Calculated properties

- RuIr (space group P-3m1): DFT (PBEsol) (remark: doubtful: the average over energy may be far from the value at the Fermi level itself, and can even change the other way) DOS within ~0.2 eV of EF 0.867 states/eV per atom
- Mn1 Sb2 Tb1 (space group P4/nmm): r2SCAN meta-GGA (remark: doubtful: the run may have ended in a false, metastable or unconverged electronic or spin state) net magnetic moment μ 1.49 μB per atom
- K2 S6 Ta1 Zr1 (space group Fm-3m): MACE-MPA-0 (machine-learned potential) Voigt–Reuss–Hill shear modulus 24.03 GPa, polycrystalline Young's modulus (Hill) 63.24 GPa, elastic modulus C11 123.3 GPa, elastic modulus C12 24.15 GPa, elastic modulus C44 14.11 GPa, νH 0.316
- Ag1 Bi1 Na2 S4 (space group P-42c), P-4 order with 67% unlike pairs: DFT (PBEsol) formation enthalpy -0.39 eV per atom
- Al1 B1 Ba1 F2 O3 (space group P6_3/m), at 8 GPa: DFT (PBEsol) (remark: doubtful) hole eff. mass (directional harmonic avg.) 5.070 m0
- Al3 Mg2 Rh1 (space group R-3m), at 10 GPa: HSE06 hybrid DFT average volume per atom 15.3 Å³/atom
- Mo1 N2 Nb1 (space group R-3m): r2SCAN meta-GGA average volume per atom 10.4 Å³/atom
- As2 O8 Sr1 Ti1 (space group C2/c), on the lattice of SrTiP2O8: r2SCAN meta-GGA (remark: doubtful) hole eff. mass (directional harmonic avg.) 1.401 m0
- Ag2 Ba1 O3 Se1 Si1 (space group Cmm2), -2% biaxial strain in the (100) plane: HSE06 hybrid DFT cell parameter a 8.102 Å, b lattice parameter 9.174 Å, cell parameter along the c axis 7.706 Å, mass density 5.892 g/cm^3, mean nearest-neighbor separation 2.035 Å, minimum distance from Ba to its nearest neighbors 2.675 Å
- Co1 Pd1 Ti2 (space group P4/mmm): MACE-MPA-0 (machine-learned potential) bulk modulus 133 GPa
- C4 Hf1 Mo1 Nb2 (space group C2/m), +0.75% uniaxial strain along [001]: PET-MAD-S 1.6 (machine-learned potential) strain energy 0.628 meV per atom, σ (uniaxial, tension positive) 2.377 GPa
- Al1 In3 P4 (space group Cm): r2SCAN meta-GGA theoretical direct band gap 1.640 eV [experiment: Al1 In3 P4 (alloy, P63mc): band gap 2.05 eV (nanostructure, 300 K, cathodoluminescence)]